Calculated properties

| formula | symmetry | system | method | result | experiment |
|---|---|---|---|---|---|
| β-lithium aluminide | Fd-3m | - | GGA-PBEsol | atomic volume 15.8 Å³ per atom | - |
| α-Sn | Fd-3m | at 2 GPa | PET-OMat-S (machine-learned potential) | atomic volume 35.0 Å³ per atom | Sn (Fd-3m) at ambient pressure: volume 34.19 Å³/atom (diffraction) |
| TiNbMo2 | P2/m | - | MACE-MPA-0 (machine-learned potential) | shear modulus (VRH average) 62.77 GPa; Hill-averaged Young's modulus 171.4 GPa; Poisson's ratio (Voigt–Reuss–Hill average) 0.365; speed of sound (longitudinal, polycrystalline) 5.929 km s⁻¹; transverse sound velocity vt of the polycrystalline aggregate 2.734 km s⁻¹; Debye temperature ΘD from the average sound velocity 360.6 K | - |
| LiBSiO4 | I-4 | - | GGA-PBEsol | wavenumber of the lowest-lying optical phonon at the Brillouin zone centre (negative if imaginary) 259.7 cm⁻¹; orientation-averaged phonon thermal conductivity at 300 K 25.27 W/(m·K); κL perpendicular to c at 300 K 25.92 W/(m·K); lattice contribution to the c-axis thermal conductivity at 300 K 23.97 W/(m·K); lattice thermal conductivity (κxx + κyy + κzz)/3 at 300 K with one isotope per element 25.77 W/(m·K) | - |